| Crystal | Space group | observed | Theory | Volume [Å³ per atom] |
|---|---|---|---|---|
| cesium silver bismuth chloride | #164 | Cs2AgBiCl6 (Fm-3m): volume 31.43 Å³/atom (293 K, diffraction) | r²SCAN+rVV10 | 30.5 |
| Y$_3$NiPt | #146 | - | r2SCAN | 23.4 |
| PrZr$_3$F$_{15}$ | #160 | volume 14.09 Å³/atom (293 K, diffraction) | r2SCAN | 14.3 |
| Li$_3$NiNCl | #44 | - | PBEsol | 16.0 |
| NaBaP | #189 | volume 28.37 Å³/atom (diffraction) | r2SCAN | 28.5 |
| LuScIr | Pnma | - | r2SCAN | 21.0 |
| MgWO4 | P2/c | volume 11.00 Å³/atom (diffraction) | r²SCAN+rVV10 | 12.1 |
| CaC2-type yttrium dicarbide | - | volume 13.95 Å³/atom (diffraction) | PBE | 14.0 |